TiTa2O6 [P4_2/mnm]; r²SCAN+U; mean linear CTE at 300 K (r2SCAN+U, full QHA): 3.0 ×10⁻⁶ K⁻¹; fraction of the positive contribution to thermal expansion canceled by modes with negative Grüneisen parameters at 300 K (r2SCAN+U): 15 %; ratio of lattice thermal conductivity to linear thermal expansion coefficient at 300 K (r2SCAN+U): 2.72 MW/m
ZnGa2GeN4 [I-42m]; HSE06 hybrid DFT; magnetic moment: 0.0 μB per atom
BaTeO3 [P41]; r2SCAN meta-GGA; cell volume per atom: 20 Å³/atom; vs measured: BaTeO3 (P21/m): volume 18.76 Å³/atom (diffraction)
W2Si3As3Se4 [P-6]; r²SCAN+D4; magnetic moment: 0.0 μB per atom
Li3Pd4Al [Im-3m]; DFT (PBEsol); bulk modulus B_0: 113 GPa
Nb3Re4Al2 [I4/mmm]; r2SCAN meta-GGA; rigidity modulus: 126 GPa; modulus of elasticity in tension: 323 GPa
K3CuO2 [Ibam]; r²SCAN+U; formation energy from the elements: -1.2 eV atom⁻¹
CaZrO3 [R-3], temperature: 300; Boltzmann equation in r²SCAN; orientation-averaged phonon thermal conductivity at 300 K from r²SCAN Boltzmann transport calculations: 10.03 W/mK; lattice thermal conductivity along the least conductive direction at 300 K (r2SCAN): 8.50 W/mK; lattice thermal conductivity anisotropy ratio κ_max/κ_min at 300 K (BTE, r2SCAN): 1.27; mean ratio of phonon line width to phonon frequency at 300 K (DFT-BTE, r2SCAN): 1.78 %; fractional contribution of intermode tunnelling to κ_ph at T = 300 K from the phonon Boltzmann equation in r2SCAN: 3.55 %; vs measured: CaZrO3 (Pnma): thermal conductivity 4.6 W/(m K) (commercial dielectric ceramic grade)
LiCu2Si [Fm-3m], spin-orbit: if heavy; anisotropic Eliashberg theory in r²SCAN; anisotropic Migdal–Eliashberg critical temperature T_c (r²SCAN, SOC-corrected where applicable): 0.0 K
Sr6Ge5N2 [Pmmn]; r²SCAN+rVV10; D_calc: 4.68 g/cm^3; formation energy with respect to competing phases: -7 meV per atom; energy of cohesion: 4.01 eV atom⁻¹; DOS at the Fermi level: 0.11 per eV per atom
HfGe [Cmcm]; r2SCAN meta-GGA; cell volume per atom: 18 Å³/atom
Dy3GaSn4 [P-6]; r2SCAN meta-GGA; phonon-limited resistivity at 300 K along the most conductive direction (r2SCAN): 32.79 uOhm cm; r2SCAN electrical resistivity anisotropy ratio (max/min): 1.00; r2SCAN electron-phonon resistivity at 77 K in the Ziman approximation: 6.58 uOhm cm; r2SCAN phonon-limited TCR at 300 K: 0.346 % per K; Drude relaxation time at 300 K (r2SCAN): 14.4 fs; r2SCAN plasma frequency: 3.22 eV
Hg6CdAs4Br6 [Pa-3]; r²SCAN+rVV10; max(⟨m_e*⟩, ⟨m_h*⟩): 2.46 m₀
In3S4 [Fd-3m]; anisotropic Eliashberg theory in PBEsol; critical temperature within the anisotropic Migdal–Eliashberg formalism: 10.1 K
Pt2SnS6 [P3m1]; r²SCAN+rVV10; magnetic moment: 0.0 μB per atom
CaHfZrN3 [P3m1], wavelength: 555, thickness: 200; DFT (PBEsol); lowest plasma energy E_p over electric-field directions: 3.00 eV; ratio of the second-largest to the largest principal plasma energy: 1; energy width ΔE of the transparent range above the lowest plasmon resonance: 0.00 eV; reflectance R at λ = 555 nm: 15 %; −ε_1/ε_2 at 555 nm: 0.00; lightness L*: 48
CsF3 [R-3m]; r2SCAN meta-GGA; D_calc: 4.09 g/cm^3; formation energy with respect to competing phases: -31 meV per atom; energy of cohesion: 2.41 eV atom⁻¹
Mn8FeGe7N16 [I-4]; r2SCAN meta-GGA; magnetic moment: 0.1 μB per atom
IrSiS [P21/c]; r²SCAN+rVV10; cell volume per atom: 16 Å³/atom
MgIn2Te4 [I-4], wavelength: 430, thickness: 400, diameter: 20, bias: 0.8, gap: G0W0, bands: semilocal; G₀W₀@r²SCAN, with r²SCAN's spin-orbit correction; calculated photodiode band gap: 2.10 eV
LiNb3O8 [P2_1/c]; HSE06 hybrid DFT; calculated band gap E_g: 4.6 eV; vs measured: band gap 3.89 eV (powder, optical absorption edge)
(201)-oriented BePdSe2 surface [P-4m2]; r2SCAN meta-GGA (remark: may be polar); γ_surf: 0.7 J/m²
Be2(BO3)(OH)·H2O [P1]; HSE06 with spin-orbit coupling; calculated band gap E_g: 7.5 eV
CuGe3SbSe5 [P3m1]; HSE06 hybrid DFT; magnetic moment: 0.0 μB per atom